Simulation summary

Q: What does r2SCAN+rVV10 give for H2Si2O3 (R-3)?
A: The cell volume per atom is 12 Å³/atom.
When it is measured, the volume is 13.20 Å³/atom (diffraction).

Task: estimate the HSE06 result for monoclinic As₂Se₃.
Answer: calculated band gap Eg 2.0 eV
Experiment gives As2Se3 (P21/c) a band gap of 2.1 eV (crystalline).

Task: estimate the r²SCAN result for orthorhombic LiO₃ (Fdd2, orthorhombic).
Answer: net spin moment 0.2 μ_B/atom

Task: estimate the r²SCAN result for tetragonal Ba₂FeSbO₆ (P4/mmm, tetragonal).
Answer: maximum on-site magnetic moment 3.85 μB, magnetization 0.00 T and energy gain of the FM state over the most stable alternative spin configuration -152 meV per magnetic atom

Task: estimate the HSE06 result for tetragonal LiScHfO₄ (I-4m2, tetragonal).
Answer: cell volume per atom 12 Å³/atom

Task: estimate the r2SCAN+rVV10 result for tetragonal Rb₂PtI₂Br₄ (I4/mmm, tetragonal) (gap: HSE06, wavelength: 589, thickness: 500).
Answer: calculated Kane energy parameter of the lowest vertical band-to-band transition 0.00 eV

Task: estimate the r²SCAN result for triclinic Na₃(HSO₄)(SO₄)·2H₂O (P1, triclinic).
Answer: cell volume per atom 11 Å³/atom

Q: What does r²SCAN give for rhombohedral LiLa₂AuO₆ (R-3, rhombohedral)?
A: The compression modulus is 120 GPa.

Q: What does r²SCAN give for orthorhombic VCoP (Pnma, orthorhombic)?
A: The cell volume per atom is 11 Å³/atom.

Task: estimate the r²SCAN result for BeCrVO4 (Pnma).
Answer: net spin moment 0.0 μ_B/atom

Task: estimate the PBE result for orthorhombic RbFe₂Te₃ (Cmcm, orthorhombic).
Answer: maximum on-site magnetic moment 2.72 μB, magnetization 0.00 T and energy gain of the FM state over the most stable alternative spin configuration -225 meV per magnetic atom

Q: What does r²SCAN give for monoclinic Ca₂LuVO₆ (P2₁/c, monoclinic)?
A: The E_f is -3.2 eV per atom.

Q: What does r²SCAN give for Ca2NI (P63/mmc)?
A: The density is 4.03 g/cm³, the decomposition energy (negative if stable) is -69 meV per atom and the cohesive energy is 3.93 eV per atom.

Q: What does HSE06 give for monoclinic ThZrO₄ (P2/c, monoclinic)?
A: The net spin moment is 0.0 μ_B/atom.

Task: estimate the PBE result for TmNiGe2 (Immm) (remark: 4f moments left out).
Answer: net spin moment 0.0 μ_B/atom

Task: estimate the PBE result for cubic Sc₃Te (Pm-3m, cubic).
Answer: net spin moment 0.5 μ_B/atom